Computed values

When As1 Ca2 Cs2 P1 (P4mm, No. 99) is calculated with PBEsol, the C13 is 15.00 GPa, the C33 is 35.99 GPa, the C44 is 7.15 GPa, the Poisson's ratio (Voigt–Reuss–Hill average) is 0.277, the polycrystalline P-wave velocity is 3.291 km s⁻¹ and the transverse sound velocity v_t of the polycrystalline aggregate is 1.828 km s⁻¹.

When RaMgSbH (P3m1) is calculated with PET-MAD-S 1.6 (machine-learned potential), the C44 is 19.07 GPa, the Poisson's ratio (Voigt–Reuss–Hill average) is 0.277, the polycrystalline P-wave velocity is 3.254 km s⁻¹, the transverse sound velocity v_t of the polycrystalline aggregate is 1.807 km s⁻¹ and the θ_D from elastic constants is 197.4 K.

When C38H40Cl6N6O2S2 (P-1) (at 0.5 GPa) is calculated with r2SCAN+D3(BJ), the atomic volume is 10.2 A^3/atom. Measurements on C38H40Cl6N6O2S2 (P-1) at ambient pressure find a volume of 11.05 Å³/atom (173 K, diffraction).

We ran PBEsol on chalcopyrite cadmium tin arsenide and found that its atomic volume is 27.9 A^3/atom.

We ran r2SCAN on Co2AgNi5 (P2) (+1.5% biaxial strain in the (001) plane) and found that its density of states within about 0.2 eV of the Fermi energy is 0.969 states/eV per atom, its near-E_F spin polarization is -71.32 %, its maximum local spin moment is 2.020 Bohr magnetons, its strain-induced change in total energy is 5.709 meV atom⁻¹ and its average in-plane stress (tensile positive) is 5.345 GPa.

We ran r2SCAN on C12H30I4N2 (C2/m, No. 12) (P = 6 GPa) and found that its atomic volume is 8.7 A^3/atom. Experimentally, C12H30I4N2 (C2/m) at ambient pressure has a volume of 11.72 Å³/atom (295 K, diffraction).

When FeGaO4 (I41md) is calculated with HSE06, the formation enthalpy is -1.19 eV/atom.

When V3AlN2 (P63/mmc) is calculated with SevenNet-l3i5 (machine-learned potential), the C44 is 58.13 GPa, the Poisson's ratio (Voigt–Reuss–Hill average) is 0.386, the polycrystalline P-wave velocity is 6.806 km s⁻¹, the transverse sound velocity v_t of the polycrystalline aggregate is 2.931 km s⁻¹ and the θ_D from elastic constants is 443.6 K.

We ran HSE06 on Cu2 Hg1 Se1 Si1 Te3 (Cm, No. 8) (ordered Cm structure with 50% unlike-atom pairs) and found that its density of states within about 0.4 eV of the Fermi energy is 0.157 states/eV per atom.

We ran HSE06 on Cd3 Hg1 S4 (Amm2, No. 38) (+0.75% (010) biaxial strain) and found that its cell length a is 4.228 angstrom, its unit-cell parameter b is 10.02 angstrom, its c-axis lattice parameter is 10.25 angstrom, its density ρ is 5.092 g cm⁻³, its average nearest-neighbor distance ⟨d_NN⟩ is 2.528 angstrom and its smallest first-neighbour distance of mercury is 2.530 angstrom.

We ran PBEsol on Co1 Hf4 Pt3 (Pm, No. 6) and found that its atomic volume is 17.6 A^3/atom.

We ran PBEsol+U on NiO (R-3m) (+1.5% uniaxial strain along [1-100]) (remark: doubtful) and found that its average electron effective mass is 1.12 mₑ.

When C12 Cl8 N4 S2 (C2/m, No. 12) is calculated with HSE06+D3(BJ), the atomic volume is 17.0 A^3/atom.

We ran r2SCAN on Co1 Pd5 (P-62m, No. 189) (UUD spin structure) and found that its magnetization M is 0.25 μB/atom.

We ran MVS on S7 Se1 Sn3 V1 (P3m1, No. 156) (-3% (0001) biaxial strain) and found that its magnetization M is 0.09 μB/atom.

When Ag2 Au1 Sn4 (R-3m, No. 166) (P = 2.5 GPa) is calculated with PBEsol, the atomic volume is 22.7 A^3/atom.

When C54 TiGe2 (Fddd) (-1.5% uniaxial strain along [010]) is calculated with r2SCAN, the density of states within about 0.2 eV of the Fermi energy is 0.335 states/eV per atom, the strain-induced change in total energy is 2.950 meV atom⁻¹ and the uniaxial stress (tension positive) is -3.745 GPa.

When FePtPd3Ir3 (Pmm2) is calculated with r2SCAN, the atomic volume is 14.4 A^3/atom.

When Ca5 Cr1 Se6 (C2/m, No. 12) is calculated with PBEsol, the formation enthalpy is -1.67 eV/atom.

We ran PBEsol on Cd1 Hg2 S6 Zn3 (P1, No. 1) and found that its atomic volume is 21.9 A^3/atom.

When Al1 Cu1 Ir1 Ni1 (Pmmm, No. 47) is calculated with PBEsol+SOC, the density of states within about 0.2 eV of the Fermi energy is 0.435 states/eV per atom.

We ran PBEsol on a nanosheet of In1 Sb1 Si1 Te4 (remark: doubtful) and found that its CBM depth below vacuum is 4.36 eV.

When Al5 Cu3 Ni1 Ru1 (P4mm, No. 99) is calculated with BEEF-vdW, the density of states within about 0.2 eV of the Fermi energy is 0.221 states/eV per atom.

When Cs1 Er1 Se2 (R-3m, No. 166) (constrained to the CsErS2 lattice) is calculated with PBEsol, the magnetization M is 0.74 μB/atom.

When VPt2S2Se4 (P3m1) (spins alternating (0001) planes) is calculated with rev-vdW-DF2, the magnetization M is 0.00 μB/atom.

When B3 W2 (Cmcm, No. 63) is calculated with PBEsol, the compression modulus is 347 GPa.

When Al1 Ga1 N2 (P3m1, No. 156) is calculated with HSE06, the cell length a is 3.131 angstrom, the c-axis lattice parameter is 15.35 angstrom, the density ρ is 4.769 g cm⁻³, the average nearest-neighbor distance ⟨d_NN⟩ is 1.905 angstrom, the smallest first-neighbour distance of gallium is 1.926 angstrom and the longest center-to-vertex distance in the Ga coordination polyhedron is 1.956 angstrom.

We ran PET-OMAD-S (machine-learned potential) on C3 Cd1 Ti4 (P6_3/mmc, No. 194) and found that its atomic volume is 12.3 A^3/atom.

When B4 Co1 Pd7 (Amm2, No. 38) is calculated with PET-OMat-S (machine-learned potential) (remark: without LO-TO splitting), the highest-frequency Γ mode without LO–TO splitting is 440 cm^-1.

When Hf2 Nb1 O8 Y1 (I-4m2, No. 119) is calculated with BLYP, the average electron effective mass is 1.08 mₑ.

We ran PBEsol on Mg4HgO5 (I4/m) and found that its median energy of optical transitions is 7.074 eV.

We ran GFN1-xTB (tight binding) on RuO2 (P42/mnm) and found that its atomic volume is 10.6 A^3/atom. As measured, it has a volume of 10.46 Å³/atom (diffraction).